Q: What does DFT-HSE06 give for double perovskite Cs₂CuSbCl₆?
A: The calculated smallest direct gap is 2.88 eV.

Task: estimate the r²SCAN+U result for Na₂NiIO₆ (C2) (remark: the magnetic order is undecided).
Answer: magnetic moment 0.10 μB per atom

When KZnAs (P63/mmc) is measured, the volume is 26.43 Å³/atom (diffraction).
Q: What does optB86b-vdW give for potassium zinc arsenide (KZnAs) (P6₃/mmc)?
A: The atomic volume is 26.0 Å3/atom.

Task: estimate the DFT-r2SCAN result for La2Pt2Sn (Cmmm).
Answer: atomic volume 25.2 Å3/atom

Q: What does r²SCAN+U give for lithium vanadium oxide (Li₃V₇O₁₀) (P1)?
A: The E_form is -2.35 eV atom⁻¹.

Q: What does DFT-r2SCAN give for rhenium iridium nitride (Re₃IrN) (P6₃mc)?
A: The atomic volume is 12.6 Å3/atom.

Q: What does r²SCAN+rVV10 give for PdTeBr (C2/m)?
A: The E_form is -0.35 eV atom⁻¹.

Task: estimate the r²SCAN+rVV10 result for Cs2AgAuF6 (I4/mmm).
Answer: E_form -2.05 eV atom⁻¹

Task: estimate the r²SCAN+rVV10 result for AcTeI (P4/nmm).
Answer: atomic volume 36.8 Å3/atom

Task: estimate the PBEsol+DMFT at 600 K with a fixed double counting, paramagnetic result for Fe3Os3Ga2 (P-4m2) (double counting: fixed, kelvin: 600).
Answer: charge gap of the paramagnetic DMFT solution 0.0 eV, maximum persistent local moment μ_loc (one Cartesian component, paramagnetic DMFT) 2.4 μB and largest equal-time local moment along one axis in DMFT 2.67 μB

Task: estimate the r²SCAN+rVV10 result for yttrium iron iodide (YFeI) (P4/nmm).
Answer: density 5.76 g/cc, ΔE vs. competing phases 285 meV/atom, cohesive energy per atom 4.06 eV atom⁻¹ and density of states at the Fermi level 0.35 per eV per atom

Q: What does an optimally tuned hybrid (PBE-based) give for zinc beryllium selenide (ZnBeSe₂) (I4̄2d)?
A: The tuned short-range Fock exchange fraction α is 35.4 % and the mean-square spread of the Wannier orbital chosen for optimal tuning is 2.78 Å².

Task: estimate the DFT-r2SCAN result for sodium manganese titanium fluoride (NaMnTiF₆) (P4₂nm).
Answer: E_form -3.27 eV atom⁻¹

Q: What does optB88-vdW give for strontium calcium bromide (SrCa₂Br₆) (P3̄1m)?
A: The density is 3.51 g/cc.

Q: What does DFT-r2SCAN give for KLuO2 (R-3m)?
A: The E_form is -3.02 eV atom⁻¹.

Q: What does DFT-r2SCAN give for Heusler Ni₂MnAl?
A: The density is 6.97 g/cc and the cohesive energy per atom is 4.51 eV atom⁻¹.